r²SCAN predicts that Fe$_4$NbSc (F-43m) has a G of 87 GPa and an E-modulus of 215 GPa.

r²SCAN gives BIr$_6$Mg$_2$ (Fm-3m) a net magnetic moment μ of 0.00 μ_B/atom.

HSE gives Fe$_8$O$_{23}$Sr$_8$ (I4/mmm) a D$_{calc}$ of 5.52 g/cc and an energy above the convex hull of competing phases of 29 meV/atom.

diffusion Monte Carlo on cohesion (with LDA's fixed nodes) predicts that BaN$_{10}$Si$_7$ (Pc) has a DMC cohesive energy of 5.96 eV atom⁻¹.

r²SCAN predicts that Ba4Ir3O10 (Cmce) (remark: the magnetic order is undecided) has a maximum magnetic moment on an individual atom of 0.21 μ_B, a spontaneous magnetization of 0.05 T, an absolute DOS spin polarization at E$_F$ of 97 % and an energy gain of the FM state over the most stable alternative spin configuration of 0.0 meV per magnetic atom.

r2SCAN+rVV10 gives Al$_2$As$_3$In (Cc) an enthalpy of formation of -0.52 eV atom⁻¹.

G0W0@r2SCAN, before the exciton predicts that Al$_2$Ca$_3$Ge$_3$O$_{12}$ garnet has a calculated fundamental gap from G0W0 without electron–hole interaction of 6.82 eV.

r²SCAN predicts that Mn3N (P6322) has a mean atomic volume of 11.8 Å³/atom.

HSE gives Ga$_4$Se$_7$Sr (Pmn2$_1$) a calculated bandgap of 2.83 eV.

r²SCAN gives AlPt$_6$Ti (Fm-3m) a D$_{calc}$ of 17.37 g/cc, an energy above the convex hull of competing phases of 21 meV/atom, an atomization energy per atom of 6.12 eV atom⁻¹ and a DOS(E$_F$) of 0.46 per eV per atom.

a photovoltaic cell's simulation (drift-diffusion, with G0W0's gap and AMSET on r2SCAN's bands) predicts that GeTe2 (I-42d) (light: sun, lifetime: 1, gap: G0W0, bands: semilocal) has a photovoltaic efficiency η in sunlight of 2.78 %, a PV cell open circuit voltage under solar irradiation of 0.21 V, a short-circuit current density J$_{sc}$ normalized to solar irradiance of 243 mA/W and a fill factor under solar illumination of 53 %.

r²SCAN gives the (011) facet of CTi$_3$ (Immm) a surface energy γ of 2.30 J m-2.

r2SCAN+rVV10 predicts that Ba$_8$HP$_5$ (I-4) has an enthalpy of formation of -1.21 eV atom⁻¹.

r²SCAN predicts that the (0001) facet of Ir$_3$Y$_5$ (P6$_3$/mcm) has a surface energy γ of 1.01 J m-2.

r2SCAN+rVV10 gives C$_5$H$_{11}$PN$_2$F$_4$ (P-1) a G of 7 GPa and an E-modulus of 19 GPa.

HSE gives pseudowollastonite-type O$_3$SiSr a calculated minimum direct energy gap of 6.47 eV, a D$_{calc}$ of 3.63 g/cc and an energy above the convex hull of competing phases of -67 meV/atom. When it is measured, the density is 3.65 g/cm³ (monoclinic).

r²SCAN predicts that O$_4$ScV$_2$ (I4$_1$/amd) has a bulk modulus B of 189 GPa.

r2SCAN+rVV10 gives CuAlTeSe (I212121) a D$_{calc}$ of 5.11 g/cc, an energy above the convex hull of competing phases of 26 meV/atom and an atomization energy per atom of 3.81 eV atom⁻¹.

r²SCAN gives B2 TiCo (Pm-3m) a G of 90 GPa and an E-modulus of 226 GPa. When TiCo (Pm-3m) is measured, the shear modulus is 54 GPa and the Young's modulus is 143 GPa.

r²SCAN predicts that the (001) facet of As$_2$CsRu$_2$ (I4/mmm) has a surface energy γ of 0.34 J m-2.

the RPA on the bulk modulus (on r2SCAN's orbitals) predicts that Hf$_3$OZn (Pm-3m) has a bulk modulus K calculated within the RPA of 146.3 GPa.

HSE predicts that HgSe$_4$Zn$_3$ (Pmn2$_1$) has an enthalpy of formation of -0.73 eV atom⁻¹.

GGA-PBEsol gives C$_6$Cr$_{23}$ (Fm-3m) a net magnetic moment μ of 0.00 μ_B/atom.

r2SCAN+U predicts that CaFe2Si4O12 (C2) has a bulk modulus B of 120 GPa.